First-principles data

GW (G0W0@LDA) gives RbNaCa2AsSb (P4mm, no. 99) a calculated Eg (direct) of 1.504 eV.

vdW-DF3-opt2 gives ZrSn2S6 (R-3, no. 148) a calculated Eg (direct) of 0.713 eV.

DFT-PBEsol gives MgCdO2 (R3m) a calculated Eg (direct) of 0.727 eV.

v2-sregTM gives B3NP2 (Imm2) (+3.6% uniaxial strain along [001], other dimensions held) a calculated Eg (direct) of 1.274 eV.

DFT-HSE06 predicts that PdAg2Br6 (P-31m) has a calculated Eg (direct) of 0.951 eV.

DFT-HSE06 gives NaN3 (C2/m) a calculated Eg (direct) of 5.848 eV and a relative energy vs. the R-3m polymorph of 0.02 meV per atom.

CAM-B3LYP gives Mg2GeSiAs4 (I-4) (on the lattice of Mg2SnSiAs4) a calculated Eg (direct) of 3.983 eV.

DD-RSH-CAM gives La4Ti3O12 (R-3, no. 148) (+0.75% (0001) biaxial strain) a calculated Eg (direct) of 5.581 eV. When La4Ti3O12 (R-3) is measured, the optical gap is 3.9 eV (at an unstated temperature, from a diffuse-reflectance Tauc plot, on a powder).

DFT-HSE06 gives HgBeZn2S2Se2 (P2, no. 3) (shear strain of +1.5% between the [001] and [010] directions) a calculated Eg (direct) of 2.079 eV, a total energy per atom referenced to zero strain of 0.613 meV per atom and a shearing stress (τ) of 0.616 GPa.

DFT-HSE06 gives bromellite (beryllia) (uniaxially strained by +2% along [11-20]) a calculated Eg (direct) of 9.351 eV. In the lab, unstrained BeO (wurtzite, P63mc) shows a band gap of 10.6 eV.

DFT-HSE06 gives PbHfO3 (R-3) (remark: doubtful: it relaxed to a cell whose proportions differ from the given one's by over 8%) a calculated Eg (direct) of 4.845 eV. Measurements on PbHfO3 (perovskite, Pbam) find a band gap of 3.4 eV (optical measurement).

DFT (LDA) predicts that Ga3P2As (I-4m2, no. 119) ((001) biaxial strain, ε∥ = -3%, ε⊥ = 0) has a calculated Eg (direct) of 1.422 eV.

DFT-HSE06 predicts that LiScTe2 (P3m1, no. 156) has a calculated Eg (direct) of 2.195 eV and a reciprocal of the direction-averaged inverse hole effective mass of 0.299 m0.

DFT-r2SCAN gives Rb2Li2CaZnSe4 (C222, no. 21) a calculated Eg (direct) of 2.904 eV.

DFT-HSE06 predicts that LiCa2PO (P4/mmm) has a calculated Eg (direct) of 1.226 eV.

BLYP gives Ba2AgPO6 (I4/m, no. 87) a calculated Eg (direct) of 0.433 eV.